Simulation summary

Crystal	Symmetry	System	lab value	Theory	Remark	Highest Γ-point phonon frequency [1/cm]
FeCo2Ga	Cmmm	-	-	SevenNet-0 (machine-learned potential)	without LO-TO splitting	248
SrPbPBr	Pmm2	constrained to the BaPbPBr lattice	-	PBEsol	without LO-TO splitting	260
tetragonal rutile SnO2	-	under uniaxial strain of -1.5% in the [100] direction	unstrained SnO2 (P42/mnm): highest zone-centre phonon 781 cm⁻¹ (Raman)	rigid-ion Morse (force field)	without LO-TO splitting	864
Ge5Si3	P3m1	-	-	PBEsol	without LO-TO splitting	466
Na4SrSe2I2	P4/mmm	-	-	PET-OMat-S (machine-learned potential)	without LO-TO splitting	245
CuPt-ordered InGaSb2	R3m	-	-	PET-OMAD-S (machine-learned potential)	without LO-TO splitting	201
PdFe2	C2/c	-	-	EAM (force field)	without LO-TO splitting	243
NbTaN2	P-3m1	-	-	PBEsol	without LO-TO splitting	565
Sn3Pb2Si	Cm	-	-	PET-OMat-S (machine-learned potential)	without LO-TO splitting	292
Al3NPAs	P3m1	-	-	r2SCAN	without LO-TO splitting	683
SiC2	P-3m1	under biaxial strain of -1% in the (0001) plane	-	non-SCC DFTB (tight binding)	without LO-TO splitting	1173
Cd2SSe	P3m1	under biaxial strain of -1.2% in the (0001) plane	-	PBE	without LO-TO splitting	252
Sn2N2S	P63/mmc	-	-	RPBE	without LO-TO splitting	527
Sr2ZrSnO6	P4/mmm	-	-	MACE-MPA-0 (machine-learned potential)	without LO-TO splitting	753
ScAlGa2N4	Pm	-	-	PET-OMat-S+D3(BJ) (machine-learned potential)	without LO-TO splitting	697
cubic perovskite LaAlO3	-	under biaxial strain of +4.5% in the (111) plane	-	LAK	without LO-TO splitting	589